Relaxed structures from a DFT study of interstitial Ag in HfZrO4 (Cmmm)

They can include metastable forms and reference structures, such as a clean host or a free molecule. Learned potentials proposed many of the starting structures, and made any amorphous part.

A periodic cell (AgHf12O48Zr12, charge -2, atomic moments summing to 0.8 μB), relaxed in r2SCAN with forces of up to 0.14 eV/Å left:
73
Lattice="6.855 -6.8707 0 -6.855 -6.8707 0 0 0 -9.7154" pbc="T T T"
O 1.359 -10.516 -9.683
Hf -6.787 -6.866 -9.712
O 4.819 -6.868 -9.689
Hf -3.412 -3.601 -9.697
O -1.342 -3.502 -9.659
Hf 3.35 -3.477 -9.692
O -1.406 -10.315 -9.619
O 2.111 -6.543 -9.579
O -2.101 -6.589 -9.521
O 3.391 -8.988 -8.181
O 0.008 -12.437 -8.073
Zr 0.043 -10.303 -8.107
O -3.456 -8.967 -8.129
O 0.016 -8.194 -8.119
Zr -3.511 -6.863 -8.089
Zr 3.428 -6.856 -8.112
Zr 0.026 -3.46 -8.075
O 0.035 -1.34 -8.108
O 0.006 -5.541 -8.015
O -3.452 -4.739 -7.994
O 3.465 -4.718 -8.036
Hf -3.384 -10.255 -6.476
O -1.322 -10.281 -6.477
O 1.358 -10.252 -6.487
Hf 3.43 -10.2 -6.478
O -4.817 -6.861 -6.477
O -2.093 -6.935 -6.476
O 2.087 -6.927 -6.477
O 4.789 -6.883 -6.476
O -1.348 -3.376 -6.474
O 1.366 -3.416 -6.473
Hf -0.03 -0.031 -6.473
Hf -0.01 -6.902 -6.449
O 0.032 -12.443 -4.868
Zr 0.054 -10.32 -4.865
Zr -3.48 -6.837 -4.866
O 0.023 -5.553 -4.883
O -3.481 -4.722 -4.94
O 3.437 -4.717 -4.907
Zr 0.008 -3.488 -4.863
O -3.459 -8.957 -4.836
O 3.391 -8.976 -4.791
O 0.044 -8.212 -4.796
Zr 3.433 -6.851 -4.844
O 0.033 -1.347 -4.846
O -1.415 -10.303 -3.368
O -2.072 -6.609 -3.447
O 2.11 -6.611 -3.353
O 4.828 -6.866 -3.277
O -1.356 -3.483 -3.288
Hf 3.347 -3.442 -3.269
O 1.318 -10.465 -3.239
Hf -6.777 -6.895 -3.241
O -4.709 -6.906 -3.189
Hf 0.004 -6.909 -3.16
Hf -3.45 -3.541 -3.244
O 1.306 -3.448 -3.219
O -0.03 -12.456 -1.624
Zr -0.345 -10.398 -1.64
O 3.649 -9.074 -1.629
O -3.522 -9.032 -1.612
O -1.131 -7.916 -1.629
Zr -3.077 -6.986 -1.636
Zr 3.495 -6.815 -1.628
O -0.004 -5.497 -1.611
O -3.351 -4.826 -1.632
O 3.52 -4.721 -1.634
Zr -0.095 -3.423 -1.622
O -0.007 -1.336 -1.611
Ag 1.469 -8.533 -1.405
O -4.724 -6.892 -0.045
Hf -0.052 -6.837 -0.009
O 1.31 -3.462 -0.011

A periodic cell (AgHf24O96Zr24, charge -2, atomic moments summing to 0.8 μB), relaxed in r2SCAN:
145
Lattice="-13.71 0 0 -6.855 -6.8707 9.7154 -6.855 6.8707 9.7154" pbc="T T T"
Hf -13.702 0.001 0.014
O -11.622 0.001 0.007
Zr -10.255 -0.014 1.633
Zr -3.44 -0.019 1.631
O -15.784 -0.014 3.21
Hf -13.725 -0.021 3.234
O -11.649 -0.002 3.184
O -8.941 -0.05 3.249
O -4.773 -0.039 3.236
Hf -6.858 -0.026 3.283
O -6.845 1.32 4.838
O -17.076 2.142 4.829
O -10.366 2.136 4.81
O -10.328 -2.114 4.881
O -3.467 -2.123 4.905
O -13.681 -1.344 4.866
O -6.828 -1.342 4.903
Zr -17.121 0.009 4.886
Zr -10.37 0.015 4.861
O -13.665 1.306 4.86
Zr -13.71 3.422 4.857
Zr -6.847 3.394 4.867
O -4.752 0.244 6.346
O -8.947 0.252 6.266
O -15.072 -3.505 6.438
O -8.286 -3.46 6.368
O -5.535 -3.602 6.466
Hf -17.165 -3.507 6.468
O -12.419 -3.483 6.495
Hf -10.375 -3.462 6.468
O -15.74 0.004 6.454
Hf -13.645 -0.02 6.49
O -11.579 -0.048 6.533
Hf -6.874 -0.031 6.544
Hf -17.138 3.428 6.462
O -15.05 3.439 6.476
O -12.362 3.419 6.488
Hf -10.283 3.368 6.486
O -8.199 3.433 6.472
O -5.501 3.443 6.483
O -13.729 -5.564 8.101
O -6.907 -5.581 8.097
O -17.114 -4.803 8.094
O -10.249 -4.782 8.096
Zr -13.807 -3.453 8.097
Zr -7.21 -3.521 8.088
O -16.917 -2.178 8.092
O -10.378 -2.174 8.1
O -13.726 -1.353 8.098
O -7.999 -1.051 8.09
Zr -9.939 -0.108 8.089
Zr -17.087 0.077 8.094
O -13.704 1.31 8.098
O -6.854 1.37 8.098
O -17.097 2.15 8.093
O -10.232 2.071 8.096
Zr -13.713 3.423 8.098
Zr -6.862 3.443 8.1
O -17.132 4.749 8.103
O -10.289 4.719 8.102
O -13.705 5.536 8.103
O -6.848 5.546 8.104
Ag -19.105 -1.662 8.224
Hf -17.143 -3.533 9.736
O -12.415 -3.486 9.704
Hf -10.371 -3.47 9.727
O -15.746 -0.001 9.738
Hf -13.651 -0.018 9.708
O -11.589 -0.049 9.664
Hf -6.908 0.011 9.683
O -19.211 3.438 9.719
Hf -17.14 3.413 9.735
O -15.052 3.435 9.719
O -12.363 3.413 9.71
Hf -10.282 3.356 9.713
O -8.2 3.424 9.728
O -15.785 6.861 9.714
Hf -13.703 6.858 9.731
O -8.936 6.853 9.724
O -19.222 -3.632 9.751
O -15.063 -3.508 9.762
O -8.278 -3.463 9.816
O -18.463 0.282 9.864
O -8.964 0.256 9.922
Zr -20.528 -3.44 11.328
O -17.175 -2.125 11.285
O -10.323 -2.117 11.316
O -20.553 -1.332 11.307
O -13.683 -1.346 11.331
Zr -17.126 0.01 11.312
Zr -10.388 0.005 11.335
O -13.673 1.303 11.34
Zr -20.556 3.411 11.335
Zr -13.715 3.422 11.338
O -10.281 4.748 11.312
O -17.142 4.758 11.333
O -20.561 5.533 11.33
O -13.705 5.528 11.332
O -20.589 -5.567 11.353
O -13.709 -5.573 11.362
O -17.095 -4.774 11.378
O -10.328 -4.772 11.352
Zr -13.707 -3.461 11.357
O -20.565 1.33 11.377
O -17.065 2.144 11.376
O -10.368 2.131 11.389
Hf -10.264 -3.426 12.949
Hf -20.572 -0.022 12.93
O -21.902 -3.435 12.957
O -19.218 -3.414 12.957
Hf -17.14 -3.39 12.961
O -15.059 -3.418 12.963
O -12.356 -3.44 12.964
O -22.657 -0.043 12.95
O -18.485 -0.041 12.962
O -15.786 -0.013 12.99
Hf -13.731 -0.028 12.965
O -11.653 -0.004 13.013
O -19.216 3.433 12.952
O -15.05 3.441 12.958
O -21.919 3.457 12.952
Hf -17.122 3.45 12.965
O -12.366 3.451 12.953
Hf -10.288 3.474 12.952
O -23.969 2.101 14.543
O -17.136 -2.119 14.599
O -10.284 -2.111 14.575
O -20.561 -1.34 14.585
O -13.707 -1.345 14.582
Zr -23.966 -0.006 14.565
Zr -17.152 -0.013 14.567
O -20.567 1.301 14.561
O -13.728 1.297 14.565
O -17.19 2.101 14.561
Zr -20.574 3.412 14.56
Zr -13.671 3.42 14.58
O -22.641 -0.015 16.2
Hf -20.559 -0.014 16.192
O -18.486 0 16.211
O -15.792 -0.021 16.189
Hf -13.702 -0.015 16.184
O -11.624 -0.008 16.194
Zr -23.997 -0.039 17.814
Zr -17.113 -0.049 17.815
O -18.484 0.002 19.419

A periodic cell (AgHf24O96Zr24, charge -2, atomic moments summing to 0.8 μB), relaxed in r2SCAN:
145
Lattice="-13.71 0 0 -6.855 -6.8707 9.7154 -6.855 6.8707 9.7154" pbc="T T T"
O -2.104 0.005 0.028
Zr -3.553 -0.006 1.622
Zr -10.353 0.081 1.61
O -8.045 -2.248 3.189
Hf -7.013 -0.344 3.25
O -15.848 0.01 3.221
Hf -13.778 -0.01 3.233
O -11.675 -0.013 3.239
O -9.026 0.148 3.233
O -4.843 -0.055 3.251
Zr -3.506 -0.009 4.838
O -13.729 1.329 4.84
O -6.915 1.258 4.808
O -3.451 2.105 4.841
Zr -6.881 3.333 4.842
Zr -13.715 -3.432 4.857
O -17.111 -2.113 4.859
O -10.319 -2.021 4.943
O -13.743 -1.314 4.857
Zr -10.334 0.107 4.864
O -10.344 2.173 4.852
O -6.702 -1.342 5.042
Hf -17.195 -3.448 6.448
O -15.806 0.008 6.444
O -8.958 0.035 6.45
O -8.268 -3.493 6.473
O -5.515 -3.489 6.466
O -15.077 -3.442 6.453
O -12.402 -3.401 6.491
Hf -10.311 -3.446 6.484
Hf -13.731 0.022 6.475
Hf -6.853 0.041 6.471
O -11.656 0.051 6.492
O -4.766 0.07 6.519
Hf -17.155 3.422 6.467
O -15.079 3.426 6.463
O -12.39 3.443 6.482
O -8.231 3.422 6.457
O -5.533 3.384 6.472
Hf -10.318 3.479 6.485
O -13.731 -5.523 8.033
Zr -6.871 -3.434 7.989
O -6.891 -5.565 8.091
O -17.139 -4.768 8.082
O -10.297 -4.754 8.094
Zr -13.761 -3.416 8.077
O -17.134 -2.111 8.071
O -10.299 -2.107 8.105
O -13.75 -1.325 8.062
O -6.913 -1.323 8.091
Zr -17.086 0.005 8.078
Zr -10.273 -0.003 8.082
O -13.762 1.316 8.099
O -6.885 1.335 8.139
O -17.129 2.111 8.092
O -10.27 2.117 8.083
Zr -13.736 3.445 8.137
Zr -6.897 3.439 8.095
O -17.153 4.759 8.069
O -10.263 4.774 8.106
O -6.89 5.539 8.116
O -13.743 5.566 8.09
O -11.625 -6.764 9.644
O -18.516 -0.062 9.646
O -15.813 -6.854 9.734
Hf -6.892 -6.862 9.71
O -18.509 -6.833 9.686
Hf -13.723 -6.777 9.697
O -12.397 -3.469 9.704
O -19.249 -3.445 9.679
Hf -17.181 -3.439 9.679
O -15.093 -3.449 9.718
Hf -10.301 -3.438 9.713
O -8.229 -3.447 9.708
O -11.626 -0.061 9.667
Hf -13.718 -0.026 9.731
O -8.956 0.002 9.727
Hf -6.891 -0.017 9.698
Hf -17.146 3.439 9.705
O -15.079 3.439 9.721
O -12.338 3.408 9.654
Hf -10.293 3.421 9.713
O -8.201 3.428 9.738
O -19.236 3.477 9.666
O -15.817 0.019 9.771
O -13.448 5.608 11.147
O -20.574 -5.548 11.338
O -10.32 -4.76 11.34
O -17.197 -4.718 11.329
Zr -13.735 -3.517 11.336
Zr -20.586 -3.44 11.292
O -17.223 -2.114 11.291
O -10.302 -2.119 11.328
O -13.703 -1.373 11.328
O -20.569 -1.326 11.33
Zr -17.296 -0.037 11.295
Zr -10.336 -0.003 11.313
O -20.543 1.319 11.327
O -13.473 1.25 11.259
O -17.371 2.104 11.251
O -10.285 2.096 11.332
Zr -20.508 3.436 11.326
O -17.198 4.822 11.268
O -10.284 4.764 11.311
O -20.576 5.552 11.329
O -13.778 -5.585 11.37
Zr -13.665 3.547 11.389
Ag -15.411 1.893 12.432
O -21.931 -3.438 12.939
O -19.245 -3.421 12.944
Hf -10.299 -3.435 12.947
O -15.831 -0.228 12.942
O -22.665 -0.007 12.931
Hf -20.608 0.004 12.944
O -21.88 3.434 12.928
Hf -10.266 3.442 12.942
Hf -17.171 -3.362 12.952
O -15.098 -3.425 12.95
O -12.383 -3.448 12.952
Hf -13.643 -0.094 12.98
O -11.611 -0.076 12.971
O -18.522 -0.014 12.964
O -19.195 3.52 12.966
O -12.281 3.517 12.958
Hf -17.131 3.747 12.992
Zr -13.847 3.4 14.408
O -10.265 2.096 14.548
Zr -20.584 -3.434 14.568
O -17.194 -2.083 14.588
O -10.285 -2.121 14.573
O -13.694 -1.383 14.588
O -20.592 -1.323 14.559
Zr -23.978 -0.008 14.583
Zr -17.175 0.057 14.578
O -20.572 1.322 14.558
O -13.576 1.25 14.623
O -17.282 2.158 14.583
O -22.644 -0.004 16.187
Hf -20.558 -0.016 16.187
O -18.485 -0.021 16.203
O -15.792 0.031 16.152
Hf -13.698 -0.019 16.182
O -11.611 -0.04 16.204
Zr -23.987 -0.011 17.81
Zr -17.093 0.014 17.814

A periodic cell (AgHf24O96Zr24, charge +2, atomic moments summing to 0.9 μB), relaxed in r2SCAN:
145
Lattice="-13.71 0 0 -6.855 -6.8707 9.7154 -6.855 6.8707 9.7154" pbc="T T T"
Hf -13.705 -0.006 0.009
O -2.076 -0.007 0.013
Zr -10.277 -0.055 1.611
Zr -3.435 -0.006 1.625
O -15.796 0.007 3.237
Hf -13.714 0.013 3.238
O -11.622 0.046 3.239
O -8.935 0.025 3.238
Hf -6.853 0.022 3.239
O -4.777 0.004 3.239
O -10.282 -2.13 4.843
O -3.438 -2.115 4.846
O -13.701 -1.322 4.846
O -6.856 -1.306 4.844
Zr -13.703 -3.431 4.851
Zr -6.863 -3.381 4.866
Zr -10.275 -0.056 4.866
Zr -3.434 -0.006 4.851
O -13.725 1.323 4.869
O -6.817 1.318 4.878
O -10.331 2.066 4.92
O -3.438 2.113 4.86
Zr -13.76 3.436 4.883
Zr -6.76 3.378 4.906
O -8.191 3.462 6.439
Hf -17.144 -3.429 6.467
O -15.063 -3.43 6.463
O -12.372 -3.425 6.489
Hf -10.29 -3.421 6.5
O -8.203 -3.421 6.476
O -5.507 -3.407 6.476
O -15.785 -0.007 6.463
Hf -13.704 -0.008 6.467
O -11.631 -0.03 6.476
O -8.935 -0.015 6.477
Hf -6.849 -0.015 6.5
O -4.766 -0.01 6.489
Hf -17.125 3.434 6.478
O -15.061 3.429 6.495
O -5.503 3.431 6.503
O -12.364 3.453 6.466
Hf -10.277 3.456 6.485
O -6.855 -5.56 8.087
O -13.726 -5.548 8.1
O -10.266 -4.76 8.093
O -17.136 -4.747 8.105
Zr -13.749 -3.436 8.071
Zr -6.836 -3.445 8.086
O -17.119 -2.109 8.098
O -10.283 -2.109 8.104
O -13.729 -1.328 8.099
O -6.854 -1.327 8.104
Zr -17.1 0 8.071
Zr -10.302 0.008 8.087
O -13.712 1.31 8.106
O -6.871 1.324 8.093
O -17.122 2.112 8.099
O -10.283 2.124 8.086
Zr -13.691 3.425 8.104
Zr -6.889 3.434 8.121
O -17.141 4.763 8.086
O -10.266 4.762 8.093
O -13.707 5.542 8.086
O -6.872 5.543 8.094
O -19.218 -3.42 9.723
Hf -17.13 -3.415 9.708
O -12.355 -3.441 9.681
Hf -10.267 -3.436 9.713
O -8.203 -3.441 9.7
O -18.493 0.005 9.682
Hf -13.718 -0.021 9.708
O -11.631 -0.018 9.723
O -8.935 0.005 9.7
Hf -6.871 -0.001 9.713
O -19.226 3.447 9.704
O -15.057 3.45 9.714
Hf -10.287 3.441 9.724
O -8.207 3.441 9.728
Hf -17.143 3.454 9.69
O -12.362 3.463 9.715
O -18.486 6.841 9.715
O -15.79 6.854 9.715
Hf -13.704 6.85 9.69
O -11.622 6.857 9.703
O -15.044 -3.408 9.759
O -15.804 -0.029 9.759
O -13.664 -5.557 11.311
O -20.577 -5.547 11.323
O -17.187 -4.804 11.272
O -10.299 -4.757 11.331
Zr -13.599 -3.503 11.284
Zr -20.608 -3.434 11.309
O -10.289 -2.111 11.334
O -20.558 -1.326 11.334
Zr -10.24 -0.002 11.31
Zr -17.248 0.065 11.284
O -20.549 1.32 11.331
O -13.661 1.367 11.273
O -17.183 2.12 11.311
O -10.27 2.111 11.323
Zr -20.558 3.441 11.341
Zr -13.716 3.488 11.326
O -17.136 4.741 11.349
O -10.293 4.755 11.346
O -20.555 5.55 11.346
O -13.712 5.563 11.349
O -17.168 -2.142 11.412
O -13.683 -1.295 11.414
O -15.069 -3.721 12.947
Ag -15.424 -1.718 12.919
O -15.778 0.284 12.949
Hf -17.322 -3.705 12.956
O -19.286 -3.515 12.956
O -21.926 -3.426 12.951
O -12.361 -3.436 12.957
Hf -10.273 -3.439 12.954
O -22.631 -0.011 12.952
Hf -20.575 0.002 12.953
O -18.486 -0.001 12.956
O -11.562 0.079 12.956
Hf -13.526 0.269 12.956
O -21.907 3.427 12.953
O -19.215 3.429 12.954
Hf -17.14 3.412 12.954
O -15.058 3.409 12.953
O -12.371 3.388 12.954
Hf -10.279 3.421 12.954
O -17.149 -2.142 14.49
O -13.695 -1.294 14.493
O -10.284 -2.111 14.573
O -20.563 -1.326 14.572
Zr -23.942 -0.002 14.598
Zr -17.233 0.057 14.621
O -20.554 1.32 14.576
O -13.662 1.369 14.636
O -23.978 2.111 14.584
O -17.177 2.117 14.594
O -22.642 0.005 16.21
Hf -20.577 0 16.193
O -18.489 0.002 16.219
O -15.802 -0.027 16.154
Hf -13.715 -0.022 16.2
O -11.628 -0.018 16.182
Zr -24.012 0.01 17.82
Zr -17.103 0 17.836

A periodic cell (AgHf24O96Zr24, charge -5), relaxed in r2SCAN:
145
Lattice="-13.71 0 0 -6.855 -6.8707 9.7154 -6.855 6.8707 9.7154" pbc="T T T"
Zr -3.022 0.153 1.556
Zr -10.363 -0.056 1.671
Ag -12.198 1.484 2.666
O -8.863 -0.077 3.242
Hf -6.793 0.002 3.222
O -4.694 0.045 3.181
O -11.517 -1.204 3.302
Hf -13.672 -0.579 3.303
O -15.72 -0.216 3.353
Zr -10.356 -0.006 4.716
Zr -3.478 -0.013 4.821
O -6.828 1.348 4.841
O -3.431 2.116 4.832
Zr -6.918 -3.418 4.856
O -3.457 -2.127 4.866
O -6.804 -1.303 4.861
O -13.732 1.297 4.873
Zr -13.748 3.401 4.863
Zr -6.874 3.455 4.897
O -10.069 -2.127 5.042
O -10.111 2.135 4.962
O -13.72 -1.402 5.175
O -11.64 0.065 6.445
O -12.36 3.401 6.441
Hf -17.137 -3.473 6.471
O -15.089 -3.477 6.479
O -12.337 -3.477 6.464
Hf -10.276 -3.503 6.477
O -8.177 -3.481 6.52
O -5.52 -3.413 6.452
O -15.812 0.034 6.492
O -8.927 0.043 6.474
Hf -6.891 0.045 6.478
O -4.785 0.006 6.466
Hf -13.73 0.116 6.502
Hf -17.137 3.435 6.482
O -15.052 3.434 6.503
O -5.504 3.433 6.48
Hf -10.263 3.457 6.468
O -8.181 3.502 6.528
Zr -13.704 -3.394 8.012
Zr -10.293 0.029 8.019
O -13.673 -5.532 8.09
O -6.857 -5.507 8.077
O -17.164 -4.756 8.099
Zr -6.808 -3.394 8.086
O -17.179 -2.108 8.063
O -10.339 -2.093 8.079
O -13.707 -1.296 8.119
O -6.831 -1.298 8.069
Zr -17.154 -0.02 8.071
O -6.842 1.345 8.101
O -17.154 2.084 8.056
O -10.302 2.132 8.114
Zr -13.642 3.478 8.111
O -17.108 4.733 8.073
O -10.407 4.756 8.082
O -13.647 5.57 8.1
O -6.818 5.575 8.095
O -10.284 -4.766 8.161
O -13.684 1.362 8.168
Zr -6.832 3.492 8.182
O -8.931 6.609 9.483
O -8.258 -3.294 9.616
O -15.728 -6.846 9.693
Hf -13.66 -6.836 9.722
Hf -17.147 -3.399 9.735
O -15.052 -3.36 9.658
O -12.397 -3.399 9.711
Hf -10.337 -3.368 9.692
O -18.494 -0.002 9.719
O -15.799 -0.005 9.7
Hf -13.709 -0.004 9.728
O -11.637 -0.01 9.713
O -8.955 0.01 9.684
Hf -6.873 0.007 9.732
Hf -17.137 3.36 9.716
O -15.029 3.399 9.659
O -8.222 3.417 9.7
Hf -10.267 3.501 9.729
O -11.559 -6.812 9.783
Hf -20.54 -6.731 9.775
O -19.261 -3.491 9.762
O -19.194 3.434 9.751
O -12.371 3.479 9.754
O -7.917 -5.56 11.054
O -20.678 5.511 11.142
O -16.899 -4.728 11.209
O -16.963 4.723 11.182
O -13.701 -5.518 11.34
O -10.383 -4.693 11.34
Zr -20.79 -3.52 11.306
Zr -13.772 -3.423 11.303
O -17.125 -2.103 11.344
O -10.294 -2.079 11.342
O -20.636 -1.354 11.31
Zr -17.148 0.038 11.338
Zr -10.276 0.042 11.307
O -20.601 1.273 11.326
O -13.726 1.335 11.349
O -17.08 2.113 11.338
O -10.372 2.129 11.305
Zr -13.788 3.452 11.339
O -13.68 5.561 11.321
O -13.721 -1.313 11.352
O -10.207 4.798 11.351
Zr -20.587 3.475 11.47
O -22.672 -0.009 12.95
Hf -20.577 -0.03 12.938
O -18.492 -0.027 12.945
O -15.782 -0.006 12.943
O -11.639 0.001 12.938
O -19.132 3.046 12.947
O -12.417 3.434 12.946
Hf -10.333 3.464 12.934
Hf -17.107 -3.51 12.975
O -21.976 -3.422 12.995
O -15.051 -3.416 12.969
O -12.408 -3.384 12.957
Hf -10.363 -3.402 12.959
O -19.244 -3.269 12.969
Hf -13.711 0.018 12.972
O -22.051 3.146 12.964
O -15.091 3.497 12.957
Hf -17.242 3.714 12.979
Zr -20.568 3.46 14.455
O -17.11 -2.104 14.564
O -10.317 -2.103 14.586
O -20.603 -1.344 14.591
O -13.71 -1.307 14.582
Zr -17.122 0.041 14.555
Zr -10.312 0.019 14.584
O -20.593 1.273 14.556
O -13.718 1.338 14.57
O -17.091 2.13 14.555
O -10.373 2.102 14.574
O -18.502 0.012 16.13
O -22.645 0.003 16.166
Hf -20.579 0.031 16.155
O -15.802 0.011 16.188
Hf -13.715 0.004 16.238
O -11.632 0.007 16.19
Zr -17.229 -0.014 17.811
Zr -23.937 -0.014 17.863
O -25.34 -0.081 19.312

A periodic cell (AgHf12O48Zr12, charge -5), relaxed in r2SCAN with forces of up to 0.24 eV/Å left:
73
Lattice="6.855 -6.8707 0 -6.855 -6.8707 0 0 0 -9.7154" pbc="T T T"
Hf -3.389 -10.305 -9.694
O -1.34 -10.224 -9.595
O 4.795 -6.931 -9.628
O 2.076 -6.793 -9.605
O -1.298 -3.468 -9.643
O -2.106 -6.692 -9.522
O 0.041 -5.526 -8.176
O 0.066 -12.4 -8.085
Zr 0.08 -10.275 -8.065
O -3.464 -8.96 -8.093
O 3.438 -9.015 -8.109
O 0.01 -8.172 -8.147
Zr -3.549 -6.854 -8.1
Zr 3.43 -6.896 -8.065
O -3.551 -4.775 -8.072
O 3.418 -4.757 -8.066
Zr 0.098 -3.45 -8.104
O 0.044 -1.319 -8.083
O -1.285 -3.505 -6.551
Hf -3.336 -10.275 -6.455
O -1.299 -10.255 -6.518
O 4.76 -6.922 -6.457
O -2.176 -6.798 -6.535
Hf -0.071 -6.821 -6.544
Hf -3.389 -3.446 -6.481
O 1.392 -10.171 -6.402
O 2.023 -6.967 -6.429
O -4.845 -6.909 -6.449
Hf 6.775 -6.845 -6.443
O 1.385 -3.402 -6.449
O 3.561 -4.818 -5.056
O 3.793 -9.088 -4.95
O -0.412 -8.086 -5.05
O -0.003 -12.375 -4.915
Zr -3.526 -6.975 -4.854
O 0.026 -5.479 -4.939
O -3.451 -4.81 -4.915
Zr -0.004 -3.355 -4.875
O -3.458 -9.059 -4.802
O 0.011 -1.27 -4.819
Zr 0.043 -10.12 -4.721
Zr 3.336 -6.971 -4.739
O -2.127 -6.702 -3.383
O -1.45 -10.489 -3.274
Hf -0.105 -6.756 -3.294
Hf -3.396 -3.559 -3.262
O -1.317 -3.526 -3.263
Hf 0.04 -13.517 -3.208
O 1.38 -10.845 -3.167
O -4.742 -6.913 -3.18
O 4.834 -6.835 -3.226
O 2.304 -5.869 -3.234
Hf 3.316 -3.887 -3.231
O 1.304 -3.382 -3.239
Ag 1.624 -8.505 -2.932
Zr -0.117 -10.118 -1.663
O -3.493 -9.114 -1.666
Zr -3.119 -7.077 -1.594
Zr 3.35 -6.947 -1.634
O -0.056 -5.483 -1.616
O -3.309 -4.857 -1.598
Zr -0.063 -3.363 -1.614
O -0.023 -1.274 -1.641
O -0.082 -12.365 -1.515
O 3.744 -9.102 -1.499
O -0.997 -8.017 -1.547
O 3.607 -4.817 -1.415
O -4.747 -6.94 -0.093
Hf 0.018 -6.905 -0.107
O 1.364 -3.426 -0.052
Hf -0.003 -13.73 -0.01
O 1.366 -10.245 -0.033
Hf -3.416 -3.532 -0.021

A periodic cell (AgHf24O96Zr24, charge -5), relaxed in r2SCAN:
145
Lattice="-13.71 0 0 -6.855 -6.8707 9.7154 -6.855 6.8707 9.7154" pbc="T T T"
O -1.981 -0.017 0.05
Zr -10.331 -0.008 1.59
Zr -3.369 0.049 1.578
O -8.937 -0.087 3.24
Hf -6.849 -0.055 3.177
Hf -13.721 0.007 3.237
O -4.769 -0.047 3.234
O -15.786 0 3.278
O -11.648 -0.033 3.261
Zr -13.777 -3.38 4.838
O -13.78 1.331 4.818
O -6.793 1.28 4.789
O -10.306 2.041 4.809
O -3.496 2.116 4.842
Zr -6.917 -3.437 4.868
O -10.349 -2.186 4.912
O -3.456 -2.108 4.878
O -13.74 -1.283 4.872
O -6.867 -1.336 4.882
Zr -10.288 -0.065 4.857
Zr -3.466 -0.009 4.851
Zr -6.785 3.401 4.853
O -12.409 3.187 6.336
O -8.211 3.199 6.28
Hf -10.431 -3.792 6.429
Hf -17.189 -3.499 6.467
O -8.262 -3.503 6.474
O -15.103 -3.422 6.465
O -5.552 -3.442 6.496
O -12.435 -3.345 6.478
O -15.819 0.008 6.484
O -11.665 -0.005 6.473
O -8.949 -0.022 6.47
O -4.796 0.012 6.498
Hf -13.735 0.082 6.472
Hf -6.874 0.053 6.464
Hf -17.246 3.415 6.487
O -15.143 3.378 6.459
O -5.59 3.424 6.525
Hf -10.28 3.462 6.478
Ag -11.958 5.179 7.606
O -13.769 -5.459 8.137
O -6.822 -5.523 8.118
O -17.067 -4.793 8.092
Zr -13.763 -3.364 8.099
Zr -6.952 -3.411 8.092
O -10.325 -2.151 8.052
O -17.169 -2.138 8.078
O -13.768 -1.273 8.097
O -6.87 -1.3 8.082
Zr -10.312 -0.058 8.083
Zr -17.149 -0.03 8.126
O -13.783 1.339 8.116
O -6.947 1.348 8.097
O -10.304 2.048 8.084
O -17.181 2.084 8.101
Zr -7.287 3.53 8.111
O -9.295 4.505 8.115
O -17.183 4.731 8.091
O -6.796 5.564 8.088
O -10.128 -4.729 8.234
Zr -13.836 3.448 8.154
Hf -10.383 3.469 9.608
Hf -13.603 6.781 9.606
Hf -17.168 -3.474 9.7
O -19.238 -3.435 9.683
O -15.085 -3.402 9.727
O -12.379 -3.411 9.692
Hf -10.296 -3.35 9.715
O -18.508 -0.012 9.719
O -15.823 -0.019 9.741
Hf -13.738 0.018 9.746
O -11.661 -0.016 9.714
O -8.958 -0.03 9.718
Hf -6.869 0.042 9.703
Hf -17.268 3.404 9.709
O -19.326 3.458 9.657
O -8.2 -3.355 9.752
O -15.15 3.431 9.76
O -15.732 -6.736 9.894
O -11.594 -6.582 9.862
O -12.441 3.092 9.861
O -8.26 3.211 9.922
O -13.697 -5.576 11.339
O -20.511 -5.534 11.335
O -17.201 -4.775 11.317
Zr -13.726 -3.505 11.326
Zr -20.528 -3.412 11.349
O -17.172 -2.136 11.313
O -20.566 -1.31 11.324
O -13.719 -1.348 11.324
Zr -10.3 0.062 11.341
O -17.217 2.096 11.331
Zr -20.534 3.424 11.326
Zr -13.745 3.388 11.341
O -17.198 4.748 11.289
O -10.354 4.785 11.262
O -13.648 5.502 11.261
O -20.53 5.553 11.329
O -10.218 -4.701 11.364
O -10.306 -2.069 11.358
Zr -17.159 -0.032 11.427
O -20.516 1.309 11.362
O -13.835 1.27 11.401
O -10.333 2.126 11.357
O -15.044 -3.478 12.927
O -21.919 -3.393 12.926
O -12.349 -3.426 12.908
Hf -10.272 -3.401 12.944
O -22.661 -0.006 12.943
O -11.665 -0.015 12.925
O -21.954 3.506 12.942
Hf -10.329 3.49 12.896
Hf -17.138 -3.494 12.97
O -19.232 -3.402 12.968
O -18.507 -0.052 12.998
O -15.812 -0.086 12.985
Hf -13.771 -0.067 12.972
Hf -20.577 -0.006 12.966
O -19.238 3.463 12.993
Hf -17.151 3.473 12.962
O -15.082 3.507 12.97
O -12.402 3.468 12.972
O -16.97 2.078 14.387
O -17.043 -2.169 14.482
O -20.569 1.399 14.488
O -10.363 2.147 14.509
Zr -20.623 -3.392 14.618
O -10.308 -2.102 14.602
O -20.524 -1.259 14.631
O -13.679 -1.347 14.618
Zr -10.355 0.03 14.576
O -13.645 1.313 14.551
Zr -17.208 -0.087 14.749
O -22.603 0.242 15.996
O -18.36 1.013 16.127
Hf -13.621 0.031 16.21
O -11.537 0.002 16.247
O -15.682 0.116 16.172
Hf -20.486 0.195 16.204
O -21.471 -1.127 17.759
Zr -23.558 -0.108 17.802
Zr -17.084 0.059 17.804
Hf -27.321 0.002 19.415
O -25.248 -0.031 19.366
